[r2SCAN] CaTiMoO6 [P312], uniaxial strain ε = -2% along [0001]: calculated smallest direct gap = 3.084 eV
[LDA] PbCd5SeTe5 [P3m1]: calculated smallest direct gap = 0.338 eV
[HSE06] SnGeO4, sheet, -0.8% uniaxial strain along a shortest lattice vector: calculated smallest direct gap = 4.920 eV
[LAK] NaInO2 [R-3m], +2% axial strain along [11-20] at fixed cross-section: calculated smallest direct gap = 2.827 eV [measured: unstrained NaInO2 (R-3m): band gap = 3.9 eV (powder)]
[HSE06] Cd6S3SeTe2 [P3m1]: calculated smallest direct gap = 0.860 eV
[HSEsol] In4PAs3 [Amm2]: calculated smallest direct gap = 0.288 eV
[LDA] wurtzite ZnS [P63mc]: calculated smallest direct gap = 2.025 eV [measured: band gap = 3.91 eV (2H, 2 K, gap at Gamma)]
[GLLB-SC] GeSn3O4, sheet: calculated smallest direct gap = 4.672 eV
[HSE06@PBE] Si2N2O [Cmc21], +1% uniaxial strain along [001]: calculated smallest direct gap = 6.433 eV
[PBE] SrAl2HfO6 [R32], P = 3 GPa: calculated smallest direct gap = 3.745 eV
[PBE+D3] SnS2 [I-42d]: calculated smallest direct gap = 1.676 eV [measured: SnS2 (P-3m1): smallest direct gap = 2.88 eV (optical measurement)]
[GW (G0W0 from PBE)] orthorhombic GeS [Pnma], +3% biaxial strain in the (100) plane: calculated smallest direct gap = 1.921 eV [measured: unstrained GeS (Pnma): smallest direct gap = 1.6 eV (single crystal, room-temperature absorption)]
[r2SCAN] InAlP2 [R3m], +2.4% uniaxial strain along [11-20]: calculated smallest direct gap = 1.794 eV [measured: In0.5Al0.5P (zincblende random alloy, F-43m): smallest direct gap = 2.6 eV (film, low-temperature optical absorption)]
[PBEsol] MgZnO2 [P4/mmm], uniaxial strain ε = -1.5% along [110]: calculated smallest direct gap = 2.838 eV [measured: MgZnO2 (alloy, P63mc): band gap = 4.5 eV (film)]
[rVV10] WMo3S8 [P-6m2]: calculated smallest direct gap = 1.413 eV
[HSE06@PBE] B2AlP2As [P3m1]: calculated smallest direct gap = 2.364 eV
[PBE0@PBE] SnPS3 [P21/c]: calculated smallest direct gap = 3.280 eV
[HSE06@PBE] KBiGe2P4 [I-4]: calculated smallest direct gap = 0.864 eV
[GW (G0W0 from PBE)] CsCl-type RbBr [Pm-3m], +2.25% uniaxial strain along [110]: calculated smallest direct gap = 6.593 eV [measured: unstrained RbBr (Fm-3m): band gap = 7.5 eV (at an uncertain temperature)]
[HSE06@PBE] Rb5Br4I [P4/mmm], P = 1.5 GPa: calculated smallest direct gap = 4.806 eV
[WC] SrMgF4 [P4/mmm]: calculated smallest direct gap = 5.978 eV
[revTPSS] Mo4SSe3Te4 [Pm]: calculated smallest direct gap = 0.977 eV
[HSE06] Al4PAs2Sb [Pm]: calculated smallest direct gap = 1.467 eV
[mBJ] InGa2Al3N6 [P3m1]: calculated smallest direct gap = 2.038 eV
[GW (G0W0 from PBE)] CsBr [Fm-3m], lattice fixed to that of CsCl: calculated smallest direct gap = 7.040 eV [measured: unstrained CsBr (CsCl type, Pm-3m): band gap = 7.3 eV (mostly low-temperature values)]
[HSE06@PBE] Cs2SnBr3I3 [Fmm2], +3% shear strain between [001] and [010]: calculated smallest direct gap = 1.075 eV [measured: unstrained Cs2SnBr3I3 (cubic, Fm-3m): band gap = 1.43 eV]
[HSEsol] Mo2S3Se, two-dimensional crystal: calculated smallest direct gap = 2.224 eV
[revPBE] Rb2Mg8YLuSb8 [C2/m], (001) biaxial strain, ε_∥ = +2%, ε_⊥ = 0: calculated smallest direct gap = 0.485 eV
[GFN1-xTB (tight binding)] HfTi3O8 [C2/m], +3% (100) biaxial strain: calculated smallest direct gap = 1.326 eV
[PBEsol] GeSiO4 [Cmmm], uniaxial strain ε = -0.8% along [100]: calculated smallest direct gap = 3.083 eV
[r2SCAN] SiGeAs2O [P21]: calculated smallest direct gap = 1.424 eV
[HSE06@PBE] Ba2AlTaO6 [P4/mmm], +1.8% shear strain between [100] and [001]: calculated smallest direct gap = 3.156 eV